DFT results

## SrFe₂O₆ (#162)
HSE results
remark: not the ground state
net magnetic moment μ: 0.67 μB/atom

## VFeF₆ (#148), -2% biaxial strain parallel to (0001)
MS-PBEl results
net magnetic moment μ: 0.38 μB/atom

## Rb₂V₂BrCl₅ (#38)
WC results
remark: not the ground state; doubtful
net magnetic moment μ: 0.45 μB/atom

## NiRe₂O₈ (#164), +3% biaxial strain parallel to (0001)
rVV10 results
net magnetic moment μ: 0.18 μB/atom

## CoPt₃ (#139)
LDA results
net magnetic moment μ: 0.67 μB/atom
lab value: Co0.25Pt0.75 (Pm-3m): saturation moment per atom = 0.7 μB

## MnPtNi₄ (#65), uniaxially strained by +1.5% along [100]
WC results
net magnetic moment μ: 1.02 μB/atom

## LiFeZrSnO6 (R3)
WC results
remark: not the ground state
net magnetic moment μ: 0.50 μB/atom

## MgNiO₂ (#141), -1% biaxial strain parallel to (001)
HSE results
remark: not the ground state
net magnetic moment μ: 0.50 μB/atom

## ErAuCu₄ (#216), +2.4% equibiaxial strain in (001), other strain components zero
HSE results
remark: doubtful: the run may have ended in a false, metastable or unconverged electronic or spin state
net magnetic moment μ: 0.47 μB/atom

## Sr₃CoO₆ (#12), with the lattice vectors of Ba₃CoO₆
optB86b-vdW results
net magnetic moment μ: 0.30 μB/atom

## ZrTiMn₄ (#216)
r²SCAN results
remark: doubtful
net magnetic moment μ: 0.76 μB/atom

## Cs₂MoF₅ (#123), +0.75% biaxial strain parallel to (001)
GGA-PBEsol results
remark: not the ground state
net magnetic moment μ: 0.38 μB/atom

## PbRuTeO6 (P312), at 5 GPa
LDA results
net magnetic moment μ: 0.22 μB/atom

## NbPt₂Ni (#12)
r2SCAN+rVV10 results
net magnetic moment μ: 0.21 μB/atom

## rhombohedral BiFeO₃, [0001] axis strained by -1.5%, remaining dimensions unchanged
PBEsol+SOC results
net magnetic moment μ: 0.00 μB/atom
lab value: BiFeO3 (perovskite): saturation moment per atom = 0.01 μB (in a saturating field, 5 K, weak ferromagnetism of canted antiferromagnet, epitaxial film, SQUID magnetometry)

## RuNiGaSi (#47), with the lattice vectors of RuNiGaAl
WC results
net magnetic moment μ: 0.00 μB/atom